Calculated properties

With PET-OMat-S (machine-learned potential), we obtain for Ru2FeNiAl4 (No. 99) an energy of formation of -0.57 eV per atom.

Calculations on CrAu2Ni (No. 119) (-1.2% [110] uniaxial strain) with DFT-PBEsol yield a mean transverse strain of 0.360 %.

Calculations on Cu2CrSiSe4 (Pmn21) (+3.6% biaxial strain in the (100) plane, other dimensions held) with DFT (r2SCAN) yield a mean distance to the nearest neighbour of 2.390 Å, a shortest distance from Si to its first shell of neighbours of 2.321 Å and a longest distance from Si to its first shell of neighbours of 2.357 Å.

Calculations on VWMoPd (No. 107) with HISS yield a calculated band gap of 0.00 eV.

With DFT (r2SCAN), we obtain for Ti4O5 (No. 87) a lattice constant a of 6.596 Å, a lattice constant c of 4.143 Å, a density of 5.001 g/cm³, a mean distance to the nearest neighbour of 2.034 Å, a shortest distance from Ti to its first shell of neighbours of 2.002 Å and a longest distance from Ti to its first shell of neighbours of 2.132 Å. As measured, it has a = 6.632, c = 4.156 Å (tetragonal, phase stable below 720 C, X-ray diffraction).

Calculations on C7H8N4Te (No. 4) with r2SCAN+D3(BJ) yield a lattice constant a of 4.383 Å, a lattice constant b of 5.767 Å, a lattice constant c of 17.38 Å, a density of 2.084 g/cm³, a mean distance to the nearest neighbour of 1.208 Å and a β of the conventional cell of 90.27 °.

Calculations on Na2Ba2UO2S4 (No. 2) with DFT (r2SCAN) yield a volume of 23.4 Å³ per atom. In experiments on it, the volume is 22.92 Å³/atom (100 K, diffraction).

With r2SCAN+rVV10, we obtain for Pb2HgO2Cl2 (No. 12) ((010) plane strained biaxially by -1.2%) a lattice constant a of 11.65 Å, a lattice constant b of 3.961 Å, a density of 7.972 g/cm³, a mean distance to the nearest neighbour of 2.418 Å and a strain normal to the (010) plane of 1.281 %.

With TASK, we obtain for In3Al2NSb4 (No. 5) a calculated smallest direct gap of 0.436 eV.

With DFT (r2SCAN), we obtain for Ca2Hf2ZrO8 (No. 12) a calculated smallest direct gap of 4.653 eV.

With DFT-PBEsol, we obtain for Li2CuBiS4 (Pc) a volume of 21.6 Å³ per atom.

Calculations on Mg3Hg3Se4Te2 (No. 156) with r2SCANh yield a calculated band gap of 0.53 eV.